Simulation summary

Formula & Symmetry & System & Theory & Remark & Result & experiment \\
\hline
Al5Co2Ni2Ru & Amm2, #38 & (010) face, 6.0 Å film & DFT-HSE06 & - & near-Fermi-level density of states (DOS, window half-width ≈ 0.2 eV) 0.234 states/eV per atom; spin polarization ratio near the Fermi energy -6.48 %; largest on-site spin moment 1.743 μ_B & - \\
MgLaZnIn2 & I-4m2 & - & BLYP & - & near-Fermi-level density of states (DOS, window half-width ≈ 0.2 eV) 0.317 states/eV per atom & - \\
FeNi3 & P4/mmm, #123 & (110) face, 3.5 Å film & BEEF-vdW & - & near-Fermi-level density of states (DOS, window half-width ≈ 0.2 eV) 1.328 states/eV per atom; spin polarization ratio near the Fermi energy -72.60 %; largest on-site spin moment 2.955 μ_B & - \\
Al4PtSi & R-3m, #166 & (10-10) face, 7.3 Å film & DFT-PBEsol & - & near-Fermi-level density of states (DOS, window half-width ≈ 0.2 eV) 0.385 states/eV per atom & - \\
Ti3TaW4 & Cmm2 & (100) surface, 6.3 Å film & optB88-vdW & - & near-Fermi-level density of states (DOS, window half-width ≈ 0.2 eV) 1.405 states/eV per atom & - \\
AlCoHfIr & F-43m, #216 & (110) face, 8.7 Å film & DFT (LDA) & - & near-Fermi-level density of states (DOS, window half-width ≈ 0.2 eV) 0.606 states/eV per atom; largest on-site spin moment 0.000 μ_B & - \\
N2ScZr & R-3m, #166 & (11-20) face, 11.2 Å film & DFT-HSE06 & doubtful & near-Fermi-level density of states (DOS, window half-width ≈ 0.2 eV) 0.268 states/eV per atom & - \\
molybdenum monoarsenide (MoAs) & P-6m2, #187 & (11-20) face, 8.3 Å film & DFT-PBEsol & - & near-Fermi-level density of states (DOS, window half-width ≈ 0.2 eV) 0.846 states/eV per atom & - \\
C2TiZr & R-3m, #166 & (11-20) face, 9.5 Å film & DFT (LDA) & - & near-Fermi-level density of states (DOS, window half-width ≈ 0.2 eV) 0.326 states/eV per atom & - \\
AuCo2CuSn4 & P-3m1, #164 & (11-20) face, 10.1 Å film & EV93 & - & near-Fermi-level density of states (DOS, window half-width ≈ 0.2 eV) 0.708 states/eV per atom & - \\
C4SiTa2Ti & P3m1, #156 & - & HISS & - & near-Fermi-level density of states (DOS, window half-width ≈ 0.2 eV) 0.327 states/eV per atom & - \\
Co5Se8 & F-43m, #216 & (001) face, 4.8 Å film & DFT-PBEsol & - & near-Fermi-level density of states (DOS, window half-width ≈ 0.2 eV) 0.611 states/eV per atom & - \\
Au3Rh2Y3 & - & (10-10)-oriented film, about 12 Å thick (on the ordered crystal's own axes), with Pd for the outermost Rh & DFT (LDA) & doubtful & near-Fermi-level density of states (DOS, window half-width ≈ 0.2 eV) 0.599 states/eV per atom & - \\
Pt4NiAu & P4/mmm & (101) surface, 10.7 Å film & DFT-r2SCAN & - & near-Fermi-level density of states (DOS, window half-width ≈ 0.2 eV) 0.846 states/eV per atom; spin polarization ratio near the Fermi energy -15.60 %; largest on-site spin moment 1.242 μ_B & - \\
CuIr8 & I4/mmm, #139 & (110) face, 11.4 Å film & DFT-r2SCAN & - & near-Fermi-level density of states (DOS, window half-width ≈ 0.2 eV) 1.244 states/eV per atom & - \\
Ag5Pd & Cmmm, #65 & - & HSE12 & - & near-Fermi-level density of states (DOS, window half-width ≈ 0.2 eV) 0.200 states/eV per atom & - \\
MoO2Sc & R-3m, #166 & (10-10) face, 3.5 Å film & HISS & - & near-Fermi-level density of states (DOS, window half-width ≈ 0.2 eV) 0.262 states/eV per atom & - \\
InTa3 & - & (110)-oriented film, about 7 Å thick, with Mg for the outermost In & DFT-r2SCAN & - & near-Fermi-level density of states (DOS, window half-width ≈ 0.2 eV) 0.993 states/eV per atom & - \\
Ag8Cu & - & (100)-oriented film, about 9 Å thick ({731} on the underlying cubic axes), with Au for the outermost Ag & DFT-HSE06 & doubtful & near-Fermi-level density of states (DOS, window half-width ≈ 0.2 eV) 0.221 states/eV per atom & - \\
ThCr2Si2-type RbCo2Se2 & I4/mmm & - & DFT-HSE06 & - & near-Fermi-level density of states (DOS, window half-width ≈ 0.2 eV) 0.135 states/eV per atom; spin polarization ratio near the Fermi energy -100 %; largest on-site spin moment 2.333 μ_B & ordered moment = 0.59 μB (single crystal, for Co, SQUID-VSM magnetisation) \\
Al5Pt4Rh & P4/m, #83 & (101) face, 11.3 Å film & r2SCAN+SOC & - & near-Fermi-level density of states (DOS, window half-width ≈ 0.2 eV) 0.365 states/eV per atom & - \\
AgSb5Sn4 & I4/mmm, #139 & (001) face, 15.0 Å film & SOGGA & - & near-Fermi-level density of states (DOS, window half-width ≈ 0.2 eV) 0.474 states/eV per atom & - \\
BrCr2ITe2 & Pmm2, #25 & atomically thin sheet, 1 layer & rVV10 & - & near-Fermi-level density of states (DOS, window half-width ≈ 0.2 eV) 0.223 states/eV per atom; spin polarization ratio near the Fermi energy 74.32 %; largest on-site spin moment 3.090 μ_B & - \\
MoNbW4 & C2/m, #12 & (100) face, 7.8 Å film & DFT-PBEsol & - & near-Fermi-level density of states (DOS, window half-width ≈ 0.2 eV) 0.822 states/eV per atom & - \\
MoNb6 & C2/m, #12 & (100) face, 5.1 Å film & DFT-PBEsol & - & near-Fermi-level density of states (DOS, window half-width ≈ 0.2 eV) 1.270 states/eV per atom & - \\
Fe2RhZr3 & P4/mmm, #123 & - & r2SCAN+rVV10 & - & near-Fermi-level density of states (DOS, window half-width ≈ 0.2 eV) 0.592 states/eV per atom; spin polarization ratio near the Fermi energy 4.84 %; largest on-site spin moment 1.657 μ_B & - \\
Co2CuZr3 & P4/mmm, #123 & - & DFT-r2SCAN & - & near-Fermi-level density of states (DOS, window half-width ≈ 0.2 eV) 0.953 states/eV per atom & - \\
ScGeTe & P4/nmm & (100) surface, 5.7 Å film & DFT-HSE06 & doubtful & near-Fermi-level density of states (DOS, window half-width ≈ 0.2 eV) 0.406 states/eV per atom & - \\
TaNi2Al & Fm-3m & (110) surface, 10.5 Å film & DFT-r2SCAN & - & near-Fermi-level density of states (DOS, window half-width ≈ 0.2 eV) 0.572 states/eV per atom & - \\
CoAl3 & P63/mmc & (0001) surface, 11.2 Å film & DFT-PBEsol & - & near-Fermi-level density of states (DOS, window half-width ≈ 0.2 eV) 0.593 states/eV per atom & - \\
CeGeTi & P4/nmm, #129 & (001) face, 15.5 Å film & DFT-PBEsol & - & near-Fermi-level density of states (DOS, window half-width ≈ 0.2 eV) 2.439 states/eV per atom; spin polarization ratio near the Fermi energy 13.74 %; largest on-site spin moment 0.673 μ_B & - \\
BiIn2Sr & Pmmn, #59 & (001) face, 15.2 Å film & rev-vdW-DF2 & - & near-Fermi-level density of states (DOS, window half-width ≈ 0.2 eV) 0.420 states/eV per atom & - \\